crystal, space group, case, observed, functional, result
rock-salt HgTe, Fm-3m, -, "HgTe (F-43m): Poisson's ratio 0.344 (isotropic average of measured elastic constants), longitudinal speed of sound 2.76 km/s (298 K); HgTe (zinc blende, F-43m): Debye temperature 142 K (from elastic constants)", r2SCAN+D3(BJ), second-order elastic constant C44 16.99 GPa; Poisson's ratio from the Hill-averaged bulk and shear moduli 0.340; polycrystalline longitudinal sound velocity 2.927 km/s; transverse sound velocity v_t of the polycrystalline aggregate 1.441 km/s; elastic-constant Debye temperature T_D 159.1 K
stishovite (silicon(IV) oxide), P4_2/mnm, -, "C44 252 GPa (stishovite (rutile structure), 298 K), Poisson's ratio 0.217 (stishovite, 298 K, isotropic aggregate average from single-crystal elastic constants), longitudinal speed of sound 11.78 km/s (stishovite, polycrystal, 298 K, ultrasonic interferometry), transverse speed of sound 7.405 km/s (stishovite, single crystal, 298 K, Hill average from single-crystal constants, Brillouin scattering), Debye temperature 1183 K (single crystal, from elastic constants, mean sound speed from measured single-crystal elastic constants)", MACE-MPA-0 (machine-learned potential), second-order elastic constant C44 226.6 GPa; Poisson's ratio from the Hill-averaged bulk and shear moduli 0.210; polycrystalline longitudinal sound velocity 11.60 km/s; transverse sound velocity v_t of the polycrystalline aggregate 7.029 km/s; elastic-constant Debye temperature T_D 1151 K
IrAgNiAl9, P4mm, -, -, MACE-MPA-0 (machine-learned potential), second-order elastic constant C44 12.97 GPa
Li4NiHg2Sn, R3m, -, -, PET-OMat-S (machine-learned potential), second-order elastic constant C44 16.92 GPa; Poisson's ratio from the Hill-averaged bulk and shear moduli 0.321; polycrystalline longitudinal sound velocity 3.143 km/s; transverse sound velocity v_t of the polycrystalline aggregate 1.615 km/s; elastic-constant Debye temperature T_D 210.2 K
Ta3SnTe6, P6_3/mcm, -, -, MACE-MPA-0 (machine-learned potential), second-order elastic constant C44 16.69 GPa; Poisson's ratio from the Hill-averaged bulk and shear moduli 0.239; polycrystalline longitudinal sound velocity 2.808 km/s; transverse sound velocity v_t of the polycrystalline aggregate 1.645 km/s; elastic-constant Debye temperature T_D 175.4 K
Zn5S4Se, R3m, -, -, Stillinger-Weber (force field), second-order elastic constant C44 25.34 GPa
zinc monoxide (ZnO), R-3m, lattice parameters set to NiO values, "unstrained ZnO (P63mc): longitudinal speed of sound 6.4 km/s (300 K), transverse speed of sound 2.84 km/s (293 K); unstrained ZnO (wurtzite, P63mc): Poisson's ratio 0.35 (Voigt average from measured single-crystal stiffnesses), Debye temperature 416 K (extrapolated to 0 K)", AM05, second-order elastic constant C44 135.5 GPa; Poisson's ratio from the Hill-averaged bulk and shear moduli 0.336; polycrystalline longitudinal sound velocity 7.666 km/s; transverse sound velocity v_t of the polycrystalline aggregate 3.808 km/s; elastic-constant Debye temperature T_D 618.1 K
InB3N4, P-43m, -, -, vdW-DF2, "second-order elastic constant C44 126.5 GPa; Poisson's ratio from the Hill-averaged bulk and shear moduli 0.262; hardness (Vickers, empirical estimate) 19.46 GPa; polycrystalline longitudinal sound velocity 9.078 km/s; transverse sound velocity v_t of the polycrystalline aggregate 5.156 km/s; elastic-constant Debye temperature T_D 829.7 K"
Ag3Sn, Pm-3m, on the lattice of Pt3Sn, -, GGA-PBE, "second-order elastic constant C44 59.38 GPa; isotropically averaged Drude plasma energy 8.351 eV; product of resistivity and electron mean free path, averaged over directions 8.923 10⁻¹⁶ Ω m²; Poisson's ratio from the Hill-averaged bulk and shear moduli 0.383; polycrystalline longitudinal sound velocity 4.553 km/s; transverse sound velocity v_t of the polycrystalline aggregate 1.982 km/s"
Ge2SeTe, P4/mmm, at 1.5 gigapascals, -, DFT-LDA, second-order elastic constant C44 29.94 GPa; Poisson's ratio from the Hill-averaged bulk and shear moduli 0.208; polycrystalline longitudinal sound velocity 4.584 km/s; transverse sound velocity v_t of the polycrystalline aggregate 2.783 km/s; elastic-constant Debye temperature T_D 322.7 K
GaAlP2, R3m, -, -, SevenNet-0 (machine-learned potential), "second-order elastic constant C44 26.13 GPa; Poisson's ratio from the Hill-averaged bulk and shear moduli 0.332; hardness (Vickers, empirical estimate) 4.431 GPa; polycrystalline longitudinal sound velocity 6.080 km/s; transverse sound velocity v_t of the polycrystalline aggregate 3.049 km/s; elastic-constant Debye temperature T_D 369.8 K"
MgCd2Zn2Te5, R3m, -, -, MACE-MPA-0 (machine-learned potential), second-order elastic constant C44 12.01 GPa
PbGeSi4, P3m1, -, -, PET-MAD-S 1.6 (machine-learned potential), second-order elastic constant C44 33.75 GPa; Poisson's ratio from the Hill-averaged bulk and shear moduli 0.259; polycrystalline longitudinal sound velocity 5.039 km/s; transverse sound velocity v_t of the polycrystalline aggregate 2.874 km/s; elastic-constant Debye temperature T_D 331.1 K
Ti3Co3SnSi2, P-62m, -, -, MACE-MPA-0 (machine-learned potential), second-order elastic constant C44 95.41 GPa; Poisson's ratio from the Hill-averaged bulk and shear moduli 0.315; polycrystalline longitudinal sound velocity 6.257 km/s; transverse sound velocity v_t of the polycrystalline aggregate 3.253 km/s; elastic-constant Debye temperature T_D 447.6 K
ScGaN2, P4/mmm, -, -, PET-OMat-S (machine-learned potential), second-order elastic constant C44 141.8 GPa
HgZn5S3Se3, P3m1, -, -, MACE-MPA-0 (machine-learned potential), second-order elastic constant C44 22.35 GPa; Poisson's ratio from the Hill-averaged bulk and shear moduli 0.307; polycrystalline longitudinal sound velocity 4.235 km/s; transverse sound velocity v_t of the polycrystalline aggregate 2.233 km/s; elastic-constant Debye temperature T_D 261.1 K
Ta3NbIr4, I4/mmm, -, -, SevenNet-l3i5 (machine-learned potential), second-order elastic constant C44 84.43 GPa; Poisson's ratio from the Hill-averaged bulk and shear moduli 0.397; polycrystalline longitudinal sound velocity 4.443 km/s; transverse sound velocity v_t of the polycrystalline aggregate 1.838 km/s; elastic-constant Debye temperature T_D 244.8 K
Li2PbIn, P4/mmm, -, -, GGA-PBE, second-order elastic constant C44 21.65 GPa; Poisson's ratio from the Hill-averaged bulk and shear moduli 0.289; polycrystalline longitudinal sound velocity 2.807 km/s; transverse sound velocity v_t of the polycrystalline aggregate 1.529 km/s; elastic-constant Debye temperature T_D 181.7 K
ZrNbO4, P-4m2, -, -, SevenNet-0 (machine-learned potential), second-order elastic constant C44 21.46 GPa; Poisson's ratio from the Hill-averaged bulk and shear moduli 0.351; polycrystalline longitudinal sound velocity 5.748 km/s; transverse sound velocity v_t of the polycrystalline aggregate 2.756 km/s; elastic-constant Debye temperature T_D 409.9 K
Ga8Se5S3, P3m1, -, -, PET-OMat-S+D3(BJ) (machine-learned potential), second-order elastic constant C44 10.18 GPa
InAl3O6, R3, -, -, MACE-MPA-0 (machine-learned potential), second-order elastic constant C44 98.88 GPa; Poisson's ratio from the Hill-averaged bulk and shear moduli 0.272; polycrystalline longitudinal sound velocity 8.345 km/s; transverse sound velocity v_t of the polycrystalline aggregate 4.672 km/s; elastic-constant Debye temperature T_D 725.9 K
Co3Au3PdZn, P4mm, -, -, MACE-MPA-0 (machine-learned potential), second-order elastic constant C44 76.60 GPa
L12 Ag3Au, Pm-3m, -, -, DFT-LDA, second-order elastic constant C44 57.81 GPa; Poisson's ratio from the Hill-averaged bulk and shear moduli 0.383; polycrystalline longitudinal sound velocity 3.906 km/s; transverse sound velocity v_t of the polycrystalline aggregate 1.701 km/s; elastic-constant Debye temperature T_D 226.2 K
Ti3InO6, R3, -, -, SevenNet-l3i5 (machine-learned potential), second-order elastic constant C44 39.76 GPa